| Compound | Space group | Case | expt. | Theory | Remark | Result |
|---|---|---|---|---|---|---|
| monoclinic SbNiS$_3$ | No. 12 | at 4.5 GPa | - | r²SCAN+rVV10 | - | volume 18.1 Å3/atom |
| trigonal Zr$_3$Sr$_2$BaO$_9$ | No. 164 | - | - | MACE-MPA-0 (machine-learned potential) | - | formation energy per atom -3.36 eV atom⁻¹ |
| monoclinic Ni$_3$PdSi$_4$ | No. 6 | +1% uniaxial strain along [100] | - | GFN1-xTB (tight binding) | doubtful: it relaxed to a cell whose proportions differ from the given one's by over 8% | volume 14.4 Å3/atom |
| tetragonal Al$_7$SrBaGe | No. 99 | +1% biaxial strain in the (001) plane | - | PBE | - | mean density of states in a window of roughly ±0.2 eV centred on E$_F$ 0.338 states/eV per atom; ΔE vs. the undeformed cell 1.097 meV per atom; average in-plane stress (tensile positive) 0.872 GPa |
| orthorhombic Ti$_4$Zr$_5$HfSi$_6$ | No. 38 | - | - | PBE | - | formation energy per atom -0.85 eV atom⁻¹ |
| orthorhombic Al$_4$GaAs$_5$ | No. 44 | +0.5% uniaxial strain along [001] | - | LDA | - | volume 22.5 Å3/atom |
| tetragonal NaRbH$_2$ | No. 123 | - | - | PBE+SOC | doubtful | hole effective mass m$_h$* harmonically averaged over directions 0.885 m_e |
| trigonal Zn$_2$SSe | No. 156 | +2% biaxial strain in the (0001) plane | - | Stillinger-Weber (force field) | - | volume 21.9 Å3/atom |
| rhombohedral Ga$_2$TeSe | No. 160 | - | - | r²SCAN+D3(BJ) | - | hole effective mass m$_h$* harmonically averaged over directions 0.300 m_e; G$_{VRH}$ 18.32 GPa; Hill-averaged Young's modulus 45.12 GPa; C$_{11}$ 90.00 GPa; C$_{12}$ 22.19 GPa |
| rhombohedral Bi$_2$Se$_3$ | No. 166 | +1.6% biaxial strain in the (0001) plane | - | PBE+D3(BJ) | - | strain component in the direction normal to (0001) -1.800 % |
| CdSnSSe | - | nanosheet | - | HSE06 | doubtful | theoretical E$_g$^dir 0.886 eV |
| hexagonal Fe$_6$LuGe$_3$Si$_3$ | No. 187 | spins alternating (0001) planes | - | PBEsol | - | volume 12.7 Å3/atom |
| tetragonal Ga$_2$InP$_3$ | No. 119 | - | - | PET-OMat-S (machine-learned potential) | - | formation energy per atom -0.34 eV atom⁻¹ |
| rhombohedral MgCdSTe | No. 160 | +3% biaxial strain in the (10-10) plane, other dimensions held | - | PET-MAD-S 1.6 (machine-learned potential) | - | ΔE vs. the undeformed cell 16.17 meV per atom; average in-plane stress (tensile positive) 2.807 GPa |
| tetragonal TiSnPb$_2$O$_6$ | No. 107 | - | - | MACE-MPA-0 (machine-learned potential) | - | volume 14.9 Å3/atom |
| tetragonal Bi$_2$O$_2$Se | No. 139 | - | electron mass = 0.17 m_e (tetragonal anti-ThCr2Si2 type, single crystal, in the basal plane, Shubnikov-de Haas) | PBE | - | effective mass of electrons 0.16 m_e |
| monoclinic CuNiRh$_2$ | No. 8 | -0.75% uniaxial strain along [100] | - | LDA | - | longest Cu–neighbour distance in the first coordination sphere 2.633 Å; average strain perpendicular to the loading direction 0.302 % |
| tetragonal RuSrO$_3$ | No. 140 | +0.75% biaxial strain in the (001) plane | RuSrO3 (Pnma): ordered moment = 1.4 μB (for Ru, at a low temperature, by neutron diffraction, on a powder) | PBEsol | - | mean density of states in a window of roughly ±0.2 eV centred on E$_F$ 0.579 states/eV per atom; electron spin polarization in an energy window around E$_F$ -18.73 %; largest on-site spin moment 1.065 μB; ΔE vs. the undeformed cell 1.184 meV per atom; average in-plane stress (tensile positive) 2.236 GPa |
| orthorhombic Ag$_3$Cl$_2$Br | No. 71 | - | - | revPBE | - | volume 24.8 Å3/atom |
| tetragonal In$_3$AgAs$_2$Se$_2$ | No. 115 | - | - | PBEsol | - | bulk modulus K 55 GPa |
| AuGaBi2 | P4/mmm | - | - | vdW-DF-cx | - | volume 24.2 Å3/atom |
| monoclinic TiZrHf$_2$O$_8$ | No. 3 | +2% biaxial strain in the (001) plane | - | PBEsol | - | lattice parameter a 5.660 Å; b 5.667 Å; lattice constant c 5.770 Å; ρ$_{calc}$ 6.416 g/cm3; average nearest-neighbor distance ⟨d$_{NN}$⟩ 2.019 Å; minimum distance from Ti to its nearest neighbors 1.989 Å |
| WC-type MoN | - | - | - | AM05 | - | mean density of states in a window of roughly ±0.2 eV centred on E$_F$ 0.552 states/eV per atom; average Fermi velocity 6.224 10⁵ m/s |
| Hf3Si3As8 | Imm2 | - | - | PET-MAD-S 1.6 (machine-learned potential) | without LO-TO splitting | highest optical phonon frequency at Γ 390 cm^-1 |
| SrAl2ZrO6 | R32 | - | - | PBE | - | effective mass of electrons 1.86 m_e |
| CdSe5 | Pmn21 | - | - | PBE+D3(BJ) | - | lattice parameter a 7.674 Å; b 7.148 Å; lattice constant c 6.989 Å; ρ$_{calc}$ 4.395 g/cm3; average nearest-neighbor distance ⟨d$_{NN}$⟩ 2.422 Å |
| trigonal Al$_2$Hf$_4$CN | No. 164 | -2.4% biaxial strain in the (0001) plane, other dimensions held | - | PBE | - | mean density of states in a window of roughly ±0.2 eV centred on E$_F$ 0.341 states/eV per atom; average in-plane stress (tensile positive) -9.308 GPa |
| cubic ZrHfBa$_2$O$_6$ | No. 225 | -1% biaxial strain in the (001) plane | - | PBE | - | theoretical band gap 3.33 eV |
| rhombohedral InYN$_2$ | No. 166 | - | - | WC | - | effective mass of electrons 0.18 m_e |
| orthorhombic CuYOS | No. 25 | - | - | r²SCAN | - | theoretical band gap 0.22 eV |
| trigonal WSiC$_2$ | No. 156 | - | - | PBEsol | doubtful: it includes the strain energy of another functional's geometry | formation energy per atom 0.25 eV atom⁻¹ |
| Sc3InN4 | R-3m | +1.6% biaxial strain in the (0001) plane, other dimensions held | - | PET-MAD-S 1.6 (machine-learned potential) | - | ΔE vs. the undeformed cell 8.876 meV per atom; average in-plane stress (tensile positive) 7.383 GPa |